DFT results

Formula; Space group; measured; Theory; Remark; Computed energy band gap [eV]
scheelite-type dysprosium niobate; -; DyNbO4 (monoclinic fergusonite, C2/c): band gap = 4.9 eV (powder, 300 K, diffuse reflectance); HSE06 hybrid DFT; 4f levels left out; 5.58
rhombohedral NaInTe2; R-3m; -; HSE06 hybrid DFT; -; 0.52
pyrite-type ZnSe2; Pa-3; -; r2SCANh; -; 1.72
monoclinic Bi3AsS6; P21/m; -; HSE06 hybrid DFT; -; 1.06
tetragonal lead(II) oxide; -; band gap = 1.9 eV (litharge (α, tetragonal)); HSE06 hybrid DFT; -; 1.87
hexagonal Dy2Co2I; P63/mmc; -; r2SCAN meta-GGA; 4f levels left out; 0.00
tetragonal Cu3BSe4; I-42m; -; r2SCAN meta-GGA; -; 0.00
tetragonal Pr2Pd2Ag; P4/mbm; -; r2SCAN meta-GGA; 4f levels left out; 0.00
LiYSiO4; P21/c; -; HSE06 hybrid DFT; -; 6.97
tetragonal V7Ga; I4/mmm; -; DFT (PBEsol); -; 0.00
orthorhombic Zn2GaO2N; Cmc21; -; DD-RSH-CAM with spin-orbit coupling; -; 3.19
hexagonal Ca2CuZn2P3; P63/mmc; -; r2SCAN meta-GGA; -; 0.43
monoclinic Gd2O3; C2/m; optical gap = 5.1 eV (roughly, at an unstated temperature, by electron energy-loss spectroscopy, on a thinned polycrystal); HSE06 hybrid DFT; -; 5.35
hexagonal BaThCl6; P-6; -; HSE06 hybrid DFT; -; 5.35
trigonal Cs2SnSb2S6; P-3; -; HSE06 hybrid DFT; -; 1.90
orthorhombic Y3ZnN; Pnma; -; HSE06 hybrid DFT; -; 0.00
tetragonal Ba3In2O5F2; I4/mmm; -; r2SCAN meta-GGA; -; 2.42
orthorhombic CaSn2O5; Cmcm; -; HSE06 hybrid DFT; -; 3.29
orthorhombic Sr2RhO3; Immm; -; HSE06 hybrid DFT; -; 1.41
cubic perovskite strontium metasilicate; -; -; DD-r2SCANH with spin-orbit coupling; -; 6.28
tetragonal Mg2AuAlS4; I-42m; -; HSE06 hybrid DFT; -; 2.75
tetragonal ZnBeTe2; P-4m2; -; G0W0 with spin-orbit coupling; -; 2.74
LiAgO; I4/mmm; -; HSE06 hybrid DFT; -; 2.39
tetragonal AgHg2InSe4; I-42m; -; r2SCAN+rVV10; -; 0.00
tetragonal Ag2InGaSe4; I-4; AgGa0.5In0.5Se2 (alloy, I-42d): band gap = 1.4 eV (optical transmission edge); HSE06 hybrid DFT; -; 1.16
rhombohedral AgZn2Al; R-3m; -; r2SCAN+rVV10; -; 0.00
AlCrO3; P21/m; -; r2SCAN+U+rVV10; -; 3.10
trigonal SrAs2O6; P-31m; -; r2SCAN meta-GGA; -; 4.40
orthorhombic TlVO3 (thallium metavanadate); Pbcm; -; HSE06 hybrid DFT; -; 4.35
orthorhombic CsErMgTe3; Cmcm; -; HSE06 hybrid DFT; 4f levels left out; 2.46
trigonal Ca2Bi2Te5; P-3m1; -; HSE06 hybrid DFT; -; 1.20
wurtzite cadmium sulfide; P63mc; band gap = 2.4 eV (bulk); DD-r2SCANH with spin-orbit coupling; -; 2.73